DFT results

(110)-oriented B1 magnesia surface, 7.4 Å thin film / DFT-PBEsol / specific surface energy 2.37 J/m2 [experimental value: MgO (Fm-3m): mean surface energy 1 J/m² (298 K)]
monoclinic GaAl5N6 in Cm, No. 8 / PBE0 / calculated VBM–CBM gap 5.67 eV
monoclinic InGaSc2Al2N6 in Cm, No. 8 / LAK (remark: doubtful: it includes the strain energy of another functional's geometry) / mixing energy relative to InGaAl4N6 and InGaSc4N6 in the Cm structure 55.98 meV atom⁻¹
orthorhombic strontium plumbate in Cmcm, No. 63 / DFT-r2SCAN / calculated VBM–CBM gap 1.08 eV [experimental value: SrPbO3 (Pnma): band gap 1.76 eV (optical)]
dhcp Al in P63/mmc, (0001) surface, 11.8 Å film / SCAN (remark: doubtful) / density of states within about 0.2 eV of the Fermi energy 0.461 states/eV per atom
rock-salt ScP in Fm-3m / DFT-r2SCAN / density of states within about 0.2 eV of the Fermi energy 0.103 states/eV per atom
monoclinic AgPS3 in C2/m, No. 12, neutral S-on-Ag antisite defect (S_Ag), periodic cell with 30 atoms / DFT-PBEsol / total spin moment ms of the cell 0.998 μ_B / maximum atom-resolved spin moment 0.185 μ_B
CdCl2-type nickel(II) chloride, substitutional Se impurity at the Cl site (Se_Cl), doped with 7.14% selenium and biaxially strained by -2% in the (0001) plane / optB88-vdW / total spin moment ms of the cell 13 μ_B / maximum atom-resolved spin moment 1.418 μ_B